PET-OMAD-S (machine-learned potential) gives TiMoN (space group Imma) (+0.5% uniaxial strain along [010]) a mean atomic volume of 11.8 Å3/atom.
PBEsol predicts that ordered Ta0.5Nb0.5AsSb0.25P0.75 (space group Cm, no. 8) (ε_biax = -0.5% in the (010) plane) has a mean atomic volume of 17.4 Å3/atom.
PBE predicts that ordered In0.5Ga0.5AlO3 (space group R3, no. 146) (under uniaxial strain of -1.6% in the [0001] direction) has a mean atomic volume of 10.0 Å3/atom.
r2SCAN+D3(BJ) gives Sn2ZnO3 (space group P4/nmm, no. 129) (pressurized to 0.5 GPa) a mean atomic volume of 16.6 Å3/atom.
r2SCAN+D3(BJ)-ATM predicts that 1T-HfS2 (space group P-3m1, no. 164) has a mean atomic volume of 22.6 Å3/atom.
MACE-MPA-0 (machine-learned potential) gives ordered Ba0.5Ca0.5F2 (space group P4/mmm, no. 123) (ε_biax = +1% in the (001) plane) a mean atomic volume of 17.6 Å3/atom.
PBEsol gives cubic BaSnO3 (space group Pm-3m, no. 221) (starting symmetry: Pmmm) a mean atomic volume of 14.1 Å3/atom. In the lab, it shows a volume of 13.87 Å³/atom (diffraction).
PBE gives zincblende AlAs (space group F-43m, no. 216) a mean atomic volume of 23.7 Å3/atom. In experiments on it, the volume is 22.67 Å³/atom (diffraction).